Simulation summary

[HSE06] CaAl2P2 (P6_3/mmc, hexagonal): energy of formation = -0.9 eV per atom
[r2SCAN] zinc cyanamide (R-3m, rhombohedral): energy of formation = -0.1 eV per atom
[PBE] TbPd5In4 (R-3m, rhombohedral): energy of formation = -0.6 eV per atom
[HSE06] Cs2TiCl4 (Cmcm): energy of formation = -2.0 eV per atom
[PBE] silver thioarsenate (Pmn2_1, orthorhombic): energy of formation = -0.1 eV per atom
[r2SCAN+rVV10] KNa4Cl5 (I4/mmm, tetragonal): energy of formation = -2.1 eV per atom
[r2SCAN] ZrSe (P6_3/mmc, hexagonal), spin-unpolarized: energy of formation = -1.3 eV per atom
[optB86b-vdW] yttrium oxychloride (I4/mmm, tetragonal): energy of formation = -3.3 eV per atom [expt.: YOCl (P4/nmm): formation enthalpy -1005 kJ/mol (powder, 298 K, solution calorimetry in 4 N HCl)]
[r2SCAN+U+rVV10] Rb3Fe2Cl9 (P-3m1, trigonal): energy of formation = -1.6 eV per atom
[r2SCAN] iron(III) selenide (Cc, monoclinic): energy of formation = -0.3 eV per atom
[PBE] NaBaBO3 (C2/m, monoclinic): energy of formation = -2.5 eV per atom
[r2SCAN+rVV10] Zr2AlN MAX phase: energy of formation = -1.2 eV per atom
[r2SCAN+U] MgNiO2 (R-3m): energy of formation = -2.1 eV per atom
[r2SCAN+U] K2MgCoF6 (P4/mmm, tetragonal): energy of formation = -3.1 eV per atom
[PBE] SrPd2As2 (I4/mmm, tetragonal): energy of formation = -0.8 eV per atom
[r2SCAN+rVV10] Cu13Ti5Se16 (Fmm2): energy of formation = -0.6 eV per atom